When ScCa₄AsS₄ (112) (I4/mmm) is calculated with r2SCAN meta-GGA, the surface energy per unit area is 0.7 J m-2.
When TiMn₂O₆ (P2₁) is calculated with r²SCAN+U, the bulk modulus B is 198 GPa.
When Ru₃S₅F₂ (P2₁) is calculated with r²SCAN+rVV10, the mass per unit volume is 5.72 g/cc, the signed distance to the hull of all other phases (positive above) is 27 meV/atom, the cohesive energy (E_coh) is 4.74 eV per atom and the DOS(EF) is 0.08 per eV per atom.
When MnMo₂W₂ (C2/m) is calculated with r2SCAN meta-GGA, the atomic volume is 15 A^3/atom.
We ran r²SCAN+U on NiGe₂O₅ (P1̄) and found that its calculated Eg (direct) is 2.27 eV.
When Al₁₅FeC₁₂ (R3m) is calculated with r2SCAN meta-GGA, the magnetic moment is 0.0 Bohr magnetons per atom.
We ran r2SCAN meta-GGA on CoZn₂MgTe₄ (I4̄2m) and found that its shear modulus is 20 GPa and its modulus of elasticity in tension is 53 GPa.
When cubic Cs₃Sb is calculated with an optimally tuned hybrid (PBE-based), the short-range HFX fraction αSR (tuned) is 27.0 % and the spatial spread of the Wannier orbital on which the hybrid functional is tuned is 6.05 Å².
When TcClF₃ (Imm2) is calculated with r²SCAN+rVV10, the maximum local moment m_max is 1.64 Bohr magnetons, the μ0M is 0.00 T and the energetic preference for ferromagnetism over the lowest-lying alternative ordering is -38.6 meV per magnetic atom.
We ran r²SCAN+rVV10 on BiZn₃ (Pm3̄m) and found that its atomic volume is 19 A^3/atom.
When LaSi (Cmcm) is calculated with r2SCAN meta-GGA, the atomic volume is 26 A^3/atom. Experiment gives LaSi (Pnma) a volume of 25.16 Å³/atom (diffraction).
When Hg₂OS (P1) is calculated with r²SCAN+rVV10, the mass per unit volume is 8.96 g/cc, the signed distance to the hull of all other phases (positive above) is 83 meV/atom, the cohesive energy (E_coh) is 2.33 eV per atom and the DOS(EF) is 0.04 per eV per atom.